Computed values

formula	space group	system	measured	theory	remark	result
Cu3Au-type MnNi3	-	-1.6% (001) biaxial strain	unstrained MnNi3 (Pm-3m): volume 11.60 Å³/atom (diffraction)	DFT (PBEsol)	-	atomic volume 10.6 Å^3/atom
InMg2NbRh4	P4/mmm	-	-	DFT (PBEsol)	-	atomic volume 15.2 Å^3/atom
SiP	R-3m	at 1.5 GPa	SiP (Cmc21) at ambient pressure: volume 20.64 Å³/atom (293 K, diffraction)	rev-vdW-DF2	-	atomic volume 19.7 Å^3/atom
Cd2Se3TeZn2	R3m	-	-	PET-OMAD-S (machine-learned potential)	without LO-TO splitting	highest-frequency Γ mode without LO–TO splitting 223 cm-1
sodium peroxide (NaO)	P6_3/mmc	-	NaO (P-62m): volume 12.48 Å³/atom (diffraction)	PET-OMAD-S (machine-learned potential)	-	atomic volume 12.5 Å^3/atom
GaMgO4Y	Imma	-	-	DFT (r2SCAN)	-	atomic volume 12.0 Å^3/atom
AlAsHNa	P6_3mc	under 9 GPa pressure	-	hybrid DFT (HSE06)	-	computed minimum direct energy gap 3.668 eV
Nb6Pt3CuNi2	C2/m	-	-	HISS	-	density of states N(E) averaged over approximately E_F ± 0.4 eV 0.460 states/eV per atom; formation energy referenced to the P4/mmm phases of Nb2PtNi and Nb2PtCu -0.875 meV/atom
B2C2Ca	I4/mcm	-	a = 5.373, c = 7.415 Å (X-ray powder diffraction)	DFT (r2SCAN)	-	a-axis lattice constant 5.350 Å; unit-cell edge length c 7.414 Å; volumetric mass density 2.683 g/cm³; mean distance to the closest neighbouring atom 1.769 Å; mean separation ⟨d⟩ between calcium and its 16 closest neighbors 2.757 Å
InPt2Zn	Pmm2	-	-	HSEsol	-	computed electronic band gap 0.00 eV
Au5Nb	Cmmm	-	-	DFT (r2SCAN)	-	atomic volume 17.6 Å^3/atom
AlIn4N5	I-4m2	-	-	PET-MAD-S 1.6 (machine-learned potential)	without LO-TO splitting	highest-frequency Γ mode without LO–TO splitting 673 cm-1
Be4OTe3	P-43m	-	-	rSCAN	doubtful: it includes the strain energy of another functional's geometry	ΔE_f -0.67 eV/atom
tantalum pentoxide (Ta2O5)	Cmmm	-	-	DFT (r2SCAN)	-	lowest Γ-point phonon frequency excluding acoustic modes (imaginary reported as negative) -33.78 cm-1
As4In5N	Imm2	-	-	hybrid DFT (HSE06)	-	ΔE_f -0.17 eV/atom
Mo3Se8Zr	P-3m1	-	-	r²SCAN+rVV10	-	ΔE_f -0.70 eV/atom
Rb2HgBi	Cmcm	-	-	rev-vdW-DF2	-	density of states N(E) averaged over approximately E_F ± 0.2 eV 0.571 states/eV per atom
Al5As3O3	Pmm2	-	-	DFT (r2SCAN)	-	lowest Γ-point phonon frequency excluding acoustic modes (imaginary reported as negative) 73.03 cm-1
AlCo2Si	Fm-3m	-	-	hybrid DFT (HSE06)	-	C44 125.0 GPa; largest local magnetic moment (spin contribution) 0.911 μB; Hill-averaged Poisson ratio 0.274; longitudinal sound speed in the polycrystalline material 7.402 km/s; isotropic aggregate V_S 4.130 km/s; elastic Debye temperature θ_D 619.6 K
B8 magnesium telluride	-	-	MgTe (F-43m): band gap 3.6 eV	TASK	-	computed minimum direct energy gap 4.258 eV
TaW2	Fd-3m	-	-	hybrid DFT (HSE06)	-	ΔE_f 0.06 eV/atom
Br2ClRb3	P-3m1	-	-	MACE-MPA-0 (machine-learned potential)	-	VRH shear modulus G 6.67 GPa; E_Hill 16.99 GPa; C11 21.08 GPa; C12 7.21 GPa; C13 9.58 GPa; C33 17.57 GPa
LaScZn2	P4/mmm	-	-	hybrid DFT (HSE06)	-	density of states N(E) averaged over approximately E_F ± 0.2 eV 0.792 states/eV per atom; average band velocity magnitude at E_F 3.348 10⁵ m/s
AsKLi2	R3m	fixed KLi2P cell	-	DFT (r2SCAN)	-	computed electronic band gap 0.56 eV
BrCaPS2	C2/m	-	-	r²SCAN+D3(BJ)	-	computed minimum direct energy gap 0.669 eV
CaCu2SiS4	I-42m	+1.6% uniaxial strain along [100]	-	SevenNet-l3i5 (machine-learned potential)	-	energy relative to the unstrained structure 0.589 meV/atom; uniaxial stress σ (positive in tension) 0.612 GPa
SrNiCu2	R3m	-	-	DFT (r2SCAN)	-	ρ_0λ within the basal plane 11.04 10⁻¹⁶ Ω m²; ρ × λ parallel to the c axis 27.03 10⁻¹⁶ Ω m²
CaAlSiN3	P21	-	-	DFT (r2SCAN)	-	electron effective mass m* 1.12 m0
AlInO6W	P-31c	+1% (0001) biaxial strain	-	r²SCAN+D3(BJ)-ATM	-	atomic volume 11.0 Å^3/atom
LuO4W	P2/c	-	-	DFT (r2SCAN)	-	atomic volume 11.8 Å^3/atom
SSe3Sr4	P4/mmm	-	-	hybrid DFT (HSE06)	without LO-TO splitting	highest-frequency Γ mode without LO–TO splitting 224 cm-1
Al3NP2	P3m1	-	-	PET-OMat-S+D3(BJ) (machine-learned potential)	-	C44 41.23 GPa; Hill-averaged Poisson ratio 0.298; Vickers hardness (empirical model) 7.104 GPa; longitudinal sound speed in the polycrystalline material 7.931 km/s; isotropic aggregate V_S 4.251 km/s; elastic Debye temperature θ_D 553.2 K